Calculated properties

YSc$_{3}$O$_{6}$ [P2$_{1}$/m], temperature: 300, carriers: electrons, doping: 19 by r²SCAN -> AMSET n-type PF_best/PF_worst at room temperature and the optimal doping for the best axis 2.1, maximum n-type thermoelectric figure of merit at room temperature for an assumed κ$_{L}$ 0.18, CBM deformation potential E$_{def}$ 2.4 eV, optical dielectric constant (AMSET input) 4.5, total (electronic + ionic) dielectric constant passed to AMSET 19.8, effective polar optical phonon energy ħω_po 78 meV
WIr$_{31}$ [Pm$\bar{3}$m], no spin by r²SCAN -> mean atomic volume 14 Å3/atom
AgMg$_{15}$Si$_{16}$O$_{48}$ (111) surface [Cmm2] by r²SCAN (remark: may be polar) -> surface energy per unit area 0.9 J/m^2
LaPdGa$_{6}$ (001) surface [P4/mmm] by RPBE -> RPBE adsorption energy of C 2.91 eV
Sr2OsH6 [Fm-3m] by an estimate of Ce³⁺'s light (r²SCAN+U ΔSCF and a learned potential's force constants, scaled to measurement) -> estimated E$_{em}$ (Ce³⁺, 5d→4f) 3.01 eV
In$_{4}$BiTe$_{2}$ (310) surface [I4$_{1}$/amd] by r²SCAN+rVV10 -> surface energy per unit area 0.4 J/m^2
rock-salt VC [Fm-3m] by r²SCAN -> bulk modulus 323 GPa
MnAsS$_{3}$ [C2/m] by r²SCAN+rVV10 -> mean atomic volume 21 Å3/atom
8H hexagonal perovskite Ba$_{2}$CrTaO$_{6}$ by r²SCAN (remark: without LO-TO splitting) -> maximum zone-center phonon frequency (no LO-TO splitting) 833 1/cm
ZnC2O4 [P21/c] by r²SCAN+rVV10 -> shear modulus 40 GPa, Young's modulus 98 GPa
patrónite (VS$_{4}$), (10$\bar{1}$) slab by the study of adsorption in HSE06 (starting from r²SCAN+rVV10's structures) -> HSE06 adsorption energy of CO -0.03 eV
Ba$_{2}$CuZn (0001) surface [P6$_{3}$/mmc] by r²SCAN+rVV10 -> work function 2.6 eV
BaAs2S4 [P21/c] by HSE -> calculated smallest direct gap 2.27 eV, calculated band gap with SOC 2.16 eV
Ti8N5 [P-4m2] by r²SCAN -> ρ 5.01 g/cm³, E$_{hull}$ (compound itself excluded from the hull) 44 meV per atom, cohesive energy 6.30 eV atom⁻¹, N(E$_{F}$) 0.49 per eV per atom
KCu$_{3}$S$_{2}$ [C2/m] by HSE -> calculated smallest direct gap 1.62 eV [observed: band gap = 1.46 eV (powder, UV-vis absorption)]
AgIn2SbTe2 [Cm] by HSE -> formation energy per atom -0.3 eV atom⁻¹